First-principles data

In4Al2AsSb5 [P3m1] by r2SCAN meta-GGA => enthalpy of formation -0.23 eV/atom
NaTl2Bi [Fm-3m] by GGA-PBEsol (remark: doubtful: differences from other cells or methods may come from unequal k-meshes, smearings or other settings) => min. optical phonon freq. at Γ (imag. as negative) 64.72 cm⁻¹
BaGeP2O8 [C2/m], on the lattice of BaMoP2O8 by LAK => theoretical band gap 4.56 eV
CrRe2O9 [P4/mmm], on the lattice of WRe2O9 by GGA-PBEsol (remark: doubtful) => nearest-neighbor distance averaged over all atoms 1.871 angstrom, avg. NN distance at the Cr site (6 neighbors) 1.897 angstrom
HfTa2ZrSi4 [Pmm2] by r2SCAN meta-GGA => volume 16.9 A^3/atom
GaAlN2 [P3m1], P3m1 order with 17% unlike pairs by HSE06@PBE => theoretical band gap 3.94 eV
SnO2 [P6222] by r2SCAN meta-GGA (remark: without LO-TO splitting) => highest Γ-point phonon frequency 923 cm⁻¹; vs experiment: SnO2 (rutile, P42/mnm): highest zone-centre phonon 779.5 cm⁻¹ (powder, 80 K, Raman spectroscopy)
Cd4SbB3O10 [Cm], -2% biaxial strain in the (010) plane by HSE06@PBE => theoretical band gap 2.83 eV
gallium(III) phosphate [I-4] by r2SCAN meta-GGA => density 3.066 g/cm³, nearest-neighbor distance averaged over all atoms 1.582 angstrom, length of lattice vector a 4.906 angstrom, lattice constant c 7.413 angstrom, avg. NN distance at the Ga site (4 neighbors) 1.822 angstrom; vs experiment: GaPO4 (α-quartz homeotype, P3121): density 3.57 g/cm³ (single crystal, 298 K)
W2Se3S, atomically thin sheet by HSE06 hybrid DFT => theoretical Eg (direct) 2.136 eV
TaV2CN2 [P3m1], on the lattice of TaNb2CN2 by GGA-PBE => nearest-neighbor distance averaged over all atoms 2.208 angstrom, avg. NN distance at the V site (6 neighbors) 2.214 angstrom
ZrMoP2 [Imm2], +1.5% uniaxial strain along [001] by GGA-PBEsol => length of lattice vector a 3.234 angstrom, unit cell dimension b 3.389 angstrom, lattice constant c 11.72 angstrom, density 6.442 g/cm³, nearest-neighbor distance averaged over all atoms 2.495 angstrom, min. P–1NN distance 2.436 angstrom
RuCo3 [P-6m2] by WC => DOS near EF (about ±0.2 eV) 1.186 states/eV per atom, mean magnitude of the group velocity on the Fermi surface 2.840 10⁵ m/s, spin polarization around the Fermi energy -33.68 %, largest local magnetic moment (spin contribution) 1.767 Bohr magnetons
metallic silver by WC => DOS near EF (about ±0.2 eV) 0.263 states/eV per atom, mean magnitude of the group velocity on the Fermi surface 14.21 10⁵ m/s
In4Sb3P [P-43m], +1.5% uniaxial strain along [110] by MACE-MPA-0+D3(BJ) (machine-learned potential) => volume 32.5 A^3/atom
Mn2AlNbS6 [R3] by LAK => net magnetization 0.73 μ_B/atom